DFT results

KMoO2(AsO4) (C2/c) / r2SCAN+rVV10 / volume 14.7 Å³ per atom [experimental value: KMoO2(AsO4) (Pnma): volume = 13.70 Å³/atom (293 K, diffraction)]
barium zinc phosphide Ba2ZnP2 (Ibam) / DFT-PBE / formation energy -0.94 eV per atom
Np2Rh2Sn (P4/mbm) / DFT-PBE / volume 20.9 Å³ per atom
LaPt2Be2 (Fddd) / DFT-r2SCAN / volume 17.3 Å³ per atom
Ge2S3I2 (P-3) / r2SCAN+D4 / net magnetic moment 0.00 μB per atom
Mn2GeS4 (Pnma) / DFT-r2SCAN / density 3.64 g/cm³ / energy above competing phases -2 meV/atom / cohesive energy 3.98 eV/atom [experimental value: density = 3.56 g/cm³ (olivine, pycnometry)]
Na4I3Br (Cmcm) / DFT-PBE / volume 34.5 Å³ per atom
GeSi2O6 (Fdd2) / DFT-PBE / volume 15.8 Å³ per atom
thallium mercury palladium chloride Tl2Hg2PdCl8 (C2/m) / r2SCAN+rVV10 / bulk modulus 22 GPa
BeSO4 (Pc) / DD-r2SCANH / excess of the least direct gap over the band gap by DD-r2SCANH 0.18 eV
CuCo2F9 (C2) / r2SCAN+U / computed least direct gap 1.46 eV
(H3O)CoBr3 (P2_1) / DFT-r2SCAN / largest atomic moment 2.47 μB / magnetisation 0.00 T / lead of parallel spins over the best other order -17 meV per magnetic atom
lithium silver gold chloride LiAg2AuCl6 (P-1) / r2SCAN+rVV10 / density 4.76 g/cm³ / energy above competing phases 31 meV/atom / cohesive energy 2.84 eV/atom
potassium manganese oxide KMn3O6 (P2_1/m) / DFT-r2SCAN / density 3.57 g/cm³ / energy above competing phases 10 meV/atom / cohesive energy 4.83 eV/atom
barium rhenium silicide BaRe2Si2 (I4/mmm) / DFT-r2SCAN / net magnetic moment 0.00 μB per atom
Bi3O4Cl (C2/c) / r2SCAN+rVV10 / formation energy -1.41 eV per atom
AgClF (Pmmn) / r2SCAN+rVV10 / largest atomic moment 0.46 μB / magnetisation 0.00 T / lead of parallel spins over the best other order -3.4 meV per magnetic atom
ErIr2B2 (Fddd) / DFT-PBE / shear modulus 50.9 GPa / Young's modulus 141 GPa
cesium sodium silver bromide Cs2NaAgBr6 (I4/mmm) / HSEsol / volume 33.8 Å³ per atom
Fr2TlAlF6 (Fm-3m) / DFT-r2SCAN / net magnetic moment 0.00 μB per atom
manganese nickel germanide MnNiGe (P-62m), transition: Curie / PBE linear response, Monte Carlo / Curie temperature by linear response 468 K
strontium magnesium tungsten oxide Sr2MgWO6 (I4/m) / DFT-r2SCAN / density 6.44 g/cm³ / energy above competing phases -55 meV/atom / cohesive energy 6.05 eV/atom
YFe3Co2 (Cmmm) / DFT-r2SCAN / formation energy -0.10 eV per atom
La2CdMnO6 (P21/c) / DFT-PBE / density 6.76 g/cm³ / energy above competing phases -29 meV/atom / cohesive energy 5.66 eV/atom